{"compound": "strontium orthotellurate", "space_group": "No. 2", "method": "DFT-HSE06", "volume per atom [Å3/atom]": 14.6}
{"compound": "Li₂NiSnO₄", "space_group": "No. 10", "method": "DFT-r2SCAN", "volume per atom [Å3/atom]": 9.7}
{"compound": "sodium arsenide", "space_group": "No. 194", "method": "DFT-r2SCAN", "volume per atom [Å3/atom]": 24.7, "experimental value": "volume 25.17 Å³/atom (diffraction)"}
{"compound": "LiNiGe", "space_group": "No. 129", "method": "DFT-PBEsol", "volume per atom [Å3/atom]": 14.8}
{"compound": "Ga7AsN8", "space_group": "Cm", "method": "r2SCAN+rVV10", "volume per atom [Å3/atom]": 11.8}
{"compound": "Pt₂SnSiSe₂", "space_group": "No. 4", "method": "r2SCAN+rVV10", "volume per atom [Å3/atom]": 19.2}
{"compound": "ScC2O4N2H4F", "space_group": "P4/n", "method": "DFT-HSE06", "volume per atom [Å3/atom]": 11.6}
{"compound": "Co₄SiP₃", "space_group": "No. 6", "method": "DFT-r2SCAN", "volume per atom [Å3/atom]": 11.3}